First-principles data

In experiments on undoped Lu2Si2O7 (C2/m), the optical gap is 7.15 eV (10 K, exciton peak in synchrotron VUV luminescence excitation). Within hybrid DFT (HSE06), a neutral He interstitial in Lu2Si2O7 (P21/c) (44-atom cell) is found to have a calculated max. energy gap near EF of 6.792 eV and a calculated occupied-unoccupied gap of 6.792 eV.

Within optPBE-vdW, a (0 1 0)-oriented Pd3Ti2 surface (Cmcm, no. 63) (9.4 Å thick film) (remark: doubtful: it includes the strain energy of another functional's geometry) is found to have a surface energy γ of 1.68 J m⁻².

Within hybrid DFT (HSE06), the neutral V(Ti) defect (11-fold site) in PtTi6Te2 (P-62m, no. 189) (27 atoms per supercell) is found to have a DOS near EF (about ±0.4 eV) of 0.546 states/eV per atom.

Within DFT (LDA), the Sn(Ta) defect (site 2 of 2) in NbTa2HfC4 (Pmm2, no. 25) (1/8 substitution) is found to have a DOS near EF (about ±0.4 eV) of 0.298 states/eV per atom.

The N(O) defect in HgRb2O2 (I4/mmm, no. 139) (1/18 substitution) was studied in DFT-PBEsol, where its calculated max. energy gap near EF equals 1.516 eV and its calculated occupied-unoccupied gap equals 0.000 eV.

Within hybrid DFT (HSE06), AgNCO (P21/m, no. 11) is found to have a calculated max. energy gap near EF of 4.473 eV and a calculated occupied-unoccupied gap of 4.473 eV.

a (1 1 0)-oriented ordered NaCl0.8Br0.2 surface (C2/m, no. 12) (7.6 Å thick film) was studied in hybrid DFT (HSE06), where its conduction band minimum below the vacuum level equals 1.79 eV.

Sn3HgSbAs (P21/m, no. 11) was studied in DFT (r2SCAN), where its minimum distance between any two atoms equals 2.830 Å.

Within DFT (r2SCAN), Al3CuCo3Ru (P4mm, no. 99) is found to have a DOS near EF (about ±0.4 eV) of 0.560 states/eV per atom, a near-EF spin polarization of -38.70 % and a largest single-site spin moment (m_max) of 2.002 Bohr magnetons.

Within HSEsol, a (1 0 0)-oriented barium zinc oxysulfide surface (Pca21, no. 29) (12.5 Å thick film) is found to have an IP of 4.94 eV.

Within r2SCAN+rVV10, Cu3CaSiGe3O12 (R-3, no. 148) is found to have a magnetization M of 0.15 μB per atom.

The (110) surface of CuGa2AsSe2 (Cmc21) (11.9 Å film) was studied in hybrid DFT (HSE06), where its avg. NN distance rNN equals 2.391 Å, its z_max − z_min of the slab's atomic positions equals 10.36 Å and its minimum distance between any two atoms equals 2.350 Å.

Within DFT-PBEsol, the neutral V(Sb) defect (site 1 of 5) in Bi5Sb7 (Cm, no. 8) (36 atoms per supercell) is found to have a mean outward displacement of first-shell atoms from the defect site of -0.259 Å and a largest displacement magnitude among host-lattice atoms of 1.405 Å.

Within r2SCAN+D3(BJ)-ATM, the neutral V(Zr) defect in ZrY2N3 (I4/mmm, no. 139) (pure-element reservoirs, 30-atom supercell) is found to have a formation energy E_f of 3.86 eV.

Within DFT-PBEsol, the neutral O(i) defect in Al3CuNi2 (P21/m, no. 11) (pure-element reservoirs, 24-atom supercell) is found to have a formation energy E_f of -0.92 eV.

Within GAM, RbNaMgCdBi2 (Pmm2) is found to have a volume of 37.6 A^3/atom.